DFT results

Formula; Space group; Case; experimental value; Method; Remark; Result
C8H18N2Te4; C2/m, monoclinic; under biaxial strain of -0.75% in the (100) plane; -; rVV10; -; "hole mass (harmonic mean over directions) 1.098 m_e; energy relative to the unstrained cell 0.027 meV/atom; mean in-plane stress, positive in tension -0.068 GPa"
FePt3Ni8; P2/m; -; -; SevenNet-l3i5 (machine-learned potential); -; formation energy -0.11 eV per atom
PtCo2Fe3; P-3m1, trigonal; -; -; GGA-PBEsol; -; calculated band gap 0.00 eV
dimanganese boride (Mn2B); Fddd, orthorhombic; -; Mn2B (I4/mcm): volume = 9.29 Å³/atom (diffraction); GGA-PBEsol; -; volume 8.5 Å³ per atom
C14H8CuN6O2; P-1; at 3 GPa; -; rVV10; -; magnetic moment 0.03 μB per atom
ZnBe2BaB2O6F2; P-3, trigonal; under 8 GPa; -; r²SCAN; -; calculated smallest direct gap 6.691 eV
lithium gallate (LiGaO2); P63/mmc, hexagonal; -; -; GGA-PBEsol; -; lowest optical phonon at the zone centre (negative if imaginary) -213.6 cm⁻¹
CaAgAs; P-6m2; -; -; PET-OMAD-S (machine-learned potential); -; bulk modulus 59 GPa
Hg2Cd3Se2Te3; Cm, monoclinic; under biaxial strain of +1.6% in the (001) plane; -; GGA-PBEsol; doubtful: it relaxed to a cell whose proportions differ from the given one's by over 8%; "energy relative to the unstrained cell 3.645 meV/atom; mean in-plane stress, positive in tension 1.201 GPa"
Cu3CoSc4; P4/mmm, tetragonal; -; -; r²SCAN; -; volume 16.6 Å³ per atom
GaIn3O; Pm-3m, cubic; -; -; WC; -; formation energy -0.15 eV per atom
Nb3Bi4LiO14; C2/c, monoclinic; -; -; r²SCAN; -; electron effective mass 1.37 electron masses
pseudobrookite TiSc2O5; -; under biaxial strain of +1.6% in the (001) plane; -; r²SCAN; -; "lattice constant a 3.947 Å; lattice constant b 10.45 Å; lattice constant c 9.978 Å; density 3.516 g/cm³; mean distance to the nearest neighbour 1.996 Å; shortest distance from Sc to its first shell of neighbours 2.073 Å"
C10H8Cl2CuI2N2; P-1; -; -; r2SCAN+D3(BJ); doubtful: the result may have an error that comes from the set-up or the analysis; electron effective mass 3.49 electron masses
In2Lu6O; Fm-3m, cubic; -; -; PET-MAD-S 1.6 (machine-learned potential); -; volume 23.0 Å³ per atom
CuAg2BaF8; I-4, tetragonal; -; -; DFT-LDA; -; "density of states within about 0.4 eV of the Fermi level 0.278 states/eV per atom; spin polarisation near the Fermi level 22.53 %; largest spin moment on one atom 0.559 μB"